Calculations on KNi$_2$Se$_2$ (space group I4/mmm) with DFT-r2SCAN yield a mean atomic volume of 19.9 A^3/atom. In the lab, it shows a volume of 20.49 Å³/atom (diffraction).

Calculations on BiPd (space group P6$_3$/mmc) with DFT-PBE yield a mean atomic volume of 23.3 A^3/atom. In the lab, BiPd (P63/mmc) shows a volume of 22.04 Å³/atom (diffraction).

Calculations on CoMn (space group P$\bar{6}$m2) with DFT-r2SCAN yield a mean atomic volume of 10.1 A^3/atom.

Calculations on Mg2SnBr6 (space group C2/m) with PET-MAD-S 1.6+D3(BJ) (machine-learned potential) yield a mean atomic volume of 29.3 A^3/atom.

Calculations on Li3NbS4 (space group P-43m) with PET-OMAD-S (machine-learned potential) yield a mean atomic volume of 27.3 A^3/atom.

With DFT-PBE, we obtain for ordered Sn$_{0.5}$Si$_{0.5}$O$_2$ (space group C222$_1$) a mean atomic volume of 17.4 A^3/atom.

With PET-OMat-S+D3(BJ) (machine-learned potential), we obtain for ordered In$_{0.5}$Ga$_{0.5}$N (space group Pmc2$_1$) a mean atomic volume of 13.5 A^3/atom.

With PET-OMAD-S (machine-learned potential), we obtain for CaMgTe$_2$ (space group P3m1) a mean atomic volume of 38.1 A^3/atom.

Calculations on IrCoNi2Si4 (space group Pm) with GFN1-xTB (tight binding) (remark: doubtful: it relaxed to a cell whose proportions differ from the given one's by over 8%) yield a mean atomic volume of 13.8 A^3/atom.

With PET-MAD-S 1.6 (machine-learned potential), we obtain for O$_3$S$_3$W$_2$ (space group Fmmm) a mean atomic volume of 18.8 A^3/atom.

With DFT-PBE, we obtain for Ca$_6$GeO$_2$Sn (space group Fm$\bar{3}$m) a mean atomic volume of 22.3 A^3/atom.

With DFT-PBE, we obtain for CuPt-ordered In$_{0.5}$Al$_{0.5}$P a mean atomic volume of 23.5 A^3/atom.